Simulation summary

* defect chalcopyrite cadmium thioaluminate (I-4): WC theoretical E_g (direct) 2.890 eV [experiment: optical gap 3.94 eV (assuming a direct transition, at 85 K, from optical transmittance and reflectance, on a single crystal)]
* zinc-blende CdS (F-43m), +1% uniaxial strain along [001]: GW (G₀W₀@PBE) theoretical E_g (direct) 1.909 eV [experiment: unstrained CdS (zincblende, F-43m): band gap 2.53 eV (0 K, direct)]
* S (P3221), at 3 GPa: SCAN theoretical E_g (direct) 2.066 eV
* ordered In0.5Al0.5P (R3m), at 8 GPa: PBEsol theoretical E_g (direct) 2.048 eV [experiment: In0.5Al0.5P (alloy, F-43m): smallest direct gap 2.61 eV (film, 6e+17 carriers per cm³, p-type cladding layer in laser structure, photoreflectance)]
* MgPb2TeO6 (Fm-3m): B3LYP (remark: doubtful: the step to a band edge, which was taken from another method's bands, may not hold here) theoretical E_g (direct) 4.686 eV
* 6H-silicon carbide: PBE+D2 theoretical E_g (direct) 3.137 eV [experiment: SiC (cubic, F-43m): smallest direct gap 6.0 eV (300 K)]
* SnS2, sheet: HSE06@PBE theoretical E_g (direct) 2.720 eV
* ordered Hf0.25Ti0.75O2 (Cmmm): PBEsol theoretical E_g (direct) 1.238 eV
* tin platinum sulfide SnPtS4 (P2/m): rev-vdW-DF2 theoretical E_g (direct) 1.194 eV
* yttrium gallium aluminum nitride YGa2Al3N6 (P3m1), (11-20) biaxial strain, ε = +1%: PBEsol theoretical E_g (direct) 2.074 eV
* cesium calcium tin bromide Cs2CaSnBr6 (P4/mmm), at 2 GPa: HSE06@PBE theoretical E_g (direct) 1.411 eV
* indium aluminum antimonide In2AlSb3 (P3m1): GW (G₀W₀@PBE) theoretical E_g (direct) 0.699 eV
* tetragonal BTO (P4mm), at 8 GPa: GW (G₀W₀@PBE) theoretical E_g (direct) 3.421 eV [experiment: BaTiO3 (tetragonal, P4mm) at ambient pressure: smallest direct gap 3.05 eV (single crystal, 298 K, from k^2 extrapolation, optical absorption edge)]
* KZnCO3F (P-6m2): TPSS theoretical E_g (direct) 1.829 eV
* AlBN2 (P-3m1), at 1 GPa: PBE0@PBE theoretical E_g (direct) 4.123 eV
* barium tin oxide BaSnO2 (P4mm), (001) biaxial strain, ε = -1.5%: LDA (remark: doubtful: it relaxed to a cell whose proportions differ from the given one's by over 8%) theoretical E_g (direct) 1.303 eV
* zinc-blende ZnSe (F-43m), +1% biaxial strain in the (001) plane: PBEsol0 theoretical E_g (direct) 2.426 eV [experiment: ZnSe (F-43m): band gap 2.7 eV (p-type)]
* GaSb4As5 (Cm): HSE06@PBE theoretical E_g (direct) 1.278 eV
* B1 sodium bromide: rSCAN theoretical E_g (direct) 4.674 eV [experiment: band gap 7.1 eV]
* HgInAlTe4 (I-4): HSE06@PBE theoretical E_g (direct) 1.667 eV
* MgTiO3 (P4mm): r2SCANh theoretical E_g (direct) 4.614 eV [experiment: MgTiO3 (geikielite, R-3): band gap 3.7 eV]
* Sr2Ca2As2O (Cmm2), (100) biaxial strain, ε = -1%: PBE0@PBE theoretical E_g (direct) 2.821 eV
* ordered Mg0.25Cd0.5Zn0.25O (P3m1), (11-20) biaxial strain, ε = -1%: AM05 theoretical E_g (direct) 0.397 eV
* zincblende gallium(III) nitride (F-43m), (110) biaxial strain, ε = -1.2%: GW (G₀W₀@PBE) theoretical E_g (direct) 2.981 eV [experiment: unstrained GaN (zincblende, F-43m): band gap 3.3 eV (0 K, direct)]